First-principles data

orthorhombic Au1 In2 Sb3 (010) surface (space group Imm2, orthorhombic), thickness t = 14.0 Å by PET-OMAD-S (machine-learned potential) → surface energy γ 0.35 J m-2
NbV3O8 (space group C222) by GGA-PBEsol → calculated density 4.581 g cm⁻³, mean nearest-neighbour (NN) spacing 1.922 angstrom, lattice parameter a 5.357 angstrom, b-axis length 9.438 angstrom, c-axis length 5.358 angstrom, average bond length from V to its 6 closest atoms 1.937 angstrom
rhombohedral Cd2 Cl1 I3 (space group R-3m, rhombohedral), isolated sheet, 2 monolayers by MS2 (remark: doubtful) → directional harmonic mean hole mass ⟨1/m_h*⟩⁻¹ 0.622 m₀
orthorhombic O5 Ta2 (space group Cmmm, orthorhombic) by HSE06@PBE → computed direct gap E_g,dir 4.520 eV; vs lab value: O5 Ta2 (Amm2): band gap 4.0 eV (powder, diffuse reflectance)
tetragonal Ge4 In1 La4 Sn1 (space group P4/m, tetragonal), neutral germanium monovacancy, 30-atom simulation cell by GGA-PBE → average DOS within approximately ±0.4 eV of the Fermi level 0.522 states/eV per atom
tetragonal C3 Hf1 Ta2 (space group I4/mmm, tetragonal) by r2SCAN+SOC → average DOS within approximately ±0.2 eV of the Fermi level 0.273 states/eV per atom
trigonal Ga3 In1 Se2 Te2 (space group P3m1, trigonal), substitutional aluminum impurity at the indium site, 1/4 substitution by HSE06@PBE → computed widest gap in the density of states around E_F 1.044 eV, computed occupied-unoccupied gap 1.044 eV
CuCo2S4 (space group I41/amd), neutral Cu-on-S antisite, 28-atom cell by GGA-PBE (remark: doubtful) → average DOS within approximately ±0.4 eV of the Fermi level 0.434 states/eV per atom
rhombohedral Fe1 Pd1 (space group R-3m, rhombohedral) by GGA-PBE → total magnetic moment per atom 1.61 μB/atom; vs lab value: Fe0.5Pd0.5 (alloy, Fm-3m): saturation moment per atom 1.604 μB
orthorhombic O3 Pb1 Sn1 (110) surface (space group Cmcm, orthorhombic), thickness t = 9.3 Å by GGA-PBEsol → computed direct gap E_g,dir 1.617 eV; vs lab value: bulk O3 Pb1 Sn1 (Fd-3m): band gap 2.8 eV (powder, UV-vis diffuse reflectance)
Sc4PdPtCd2Zn4 (space group Cm) by PET-OMAD-S (machine-learned potential) → G_Hill 44.85 GPa, VRH Young's modulus 117.5 GPa, highest Γ-point phonon frequency of the simulation cell 283.4 cm⁻¹, mixing energy relative to Sc2PtCdZn2 and Sc2PdCdZn2 in the Amm2 structure -0.349 meV per atom
monoclinic Ge1 P2 Si1 (space group Cm, monoclinic), isolated sheet, 2 monolayers by DFT-LDA → VBM depth below vacuum 5.22 eV
chalcopyrite CuInSe2, neutral indium-on-copper antisite, pure-element reservoirs, 32-atom supercell by DFT-LDA (remark: doubtful: it includes the strain energy of another functional's geometry) → formation enthalpy 0.47 eV
CuAu-ordered AlGaN2 by PET-OMAD-S (machine-learned potential) → V/N 10.9 Å³ per atom
cubic Na2 Te1 (111) surface (space group Fm-3m, cubic), thickness t = 8.2 Å by PBE0@PBE → VBM depth below vacuum 5.07 eV
trigonal Al2 Ga1 P2 Sb1 (space group P3m1, trigonal), neutral gallium monovacancy, 24-atom simulation cell by GGA-PBEsol → average outward breathing displacement of the defect's nearest neighbours -0.156 angstrom, maximum host-atom displacement 0.181 angstrom
tetragonal Bi2 O2 Se1 (space group I4/mmm, tetragonal), neutral bismuth monovacancy, pure-element reservoirs, 25-atom supercell by GGA-PBE (remark: doubtful: it includes the strain energy of another functional's geometry) → formation enthalpy 4.02 eV
orthorhombic Mo1 W1 (010) surface (space group Imma, orthorhombic), thickness t = 8.9 Å by GGA-PBEsol → mean nearest-neighbour (NN) spacing 2.658 angstrom, film thickness (nucleus to nucleus) 6.531 angstrom, shortest interatomic contact 2.651 angstrom
tetragonal Mn2 Sb1 (space group P4/nmm, tetragonal) by GGA-PBEsol (remark: not the ground state) → V/N 15.5 Å³ per atom; vs lab value: volume 18.17 Å³/atom (diffraction)
rhombohedral Al1 As5 Ga2 In2 (11-20) surface (space group R3m, rhombohedral), thickness t = 8.4 Å by GGA-PBE → VBM depth below vacuum 5.03 eV
orthorhombic Ir3 Pt1 (010) surface (space group Pmmn, orthorhombic), thickness t = 5.8 Å by GGA-PBEsol → average DOS within approximately ±0.2 eV of the Fermi level 1.366 states/eV per atom
Mg1 S3 Zn2, thin (010)-oriented layer, ≈12-Å-thick layer, film plane {110} in the underlying cubic frame by PBE+D3(BJ) → VBM depth below vacuum 5.99 eV
cubic K1 Li1 (space group Pm-3m, cubic) by PET-MAD-S 1.6 (machine-learned potential) → V/N 45.9 Å³ per atom
WC-type MoP (11-20) surface, thickness t = 9.7 Å by rev-vdW-DF2 (remark: doubtful: it includes the strain energy of another functional's geometry) → surface energy γ 2.75 J m-2
trigonal Al1 Ga1 I6 O18 (space group P3, trigonal) by GGA-PBEsol → G_Hill 21.76 GPa, VRH Young's modulus 55.25 GPa, highest Γ-point phonon frequency of the simulation cell 794.0 cm⁻¹, mixing energy relative to AlI3O9 and GaI3O9 in the P63 structure -0.036 meV per atom, ν_H 0.269, aggregate compressional wave velocity V_P 3.630 km/s
MnFe2Ni3 (space group P2/m), (001) surface, 12.2 Å film by MEAM (force field) → surface energy γ 1.89 J m-2
orthorhombic S4 Se1 Zn5 (space group Imm2, orthorhombic) by r²SCAN → calculated density 4.402 g cm⁻³, mean nearest-neighbour (NN) spacing 2.342 angstrom, lattice parameter a 3.851 angstrom, b-axis length 19.25 angstrom, c-axis length 5.435 angstrom, average bond length from Zn to its 4 closest atoms 2.357 angstrom
rhombohedral Pd1 Pt1 Te2 (space group R3m, rhombohedral), substitutional bismuth impurity at the tellurium site (next to 3 Pd), 1/14 substitution by PBE+D3(BJ) → substitution energy E_sub 0.29 eV
monoclinic S7 Sb8 Te5 (space group Pm, monoclinic) by PBE+D3(BJ) → m_e* 0.28 m₀
orthorhombic MgSiN2 (100) surface, thickness t = 13.2 Å by HSE06@PBE → computed electronic band gap 3.56 eV; vs lab value: bulk MgSiN2 (wurtzite-type superstructure, orthorhombic, Pna21): band gap 5.6 eV (powder, X-ray absorption and emission spectroscopy)
tetragonal Br1 Cl1 Ti1 (100) surface (space group P4/nmm, tetragonal), thickness t = 8.8 Å by DFT-LDA → mean nearest-neighbour (NN) spacing 2.480 angstrom, film thickness (nucleus to nucleus) 10.13 angstrom, shortest interatomic contact 2.397 angstrom
MgZn3O4 (space group P3m1), neutral Zn vacancy (site 1 of 3), 32-atom cell, from the pure elements by r²SCAN → formation enthalpy 6.16 eV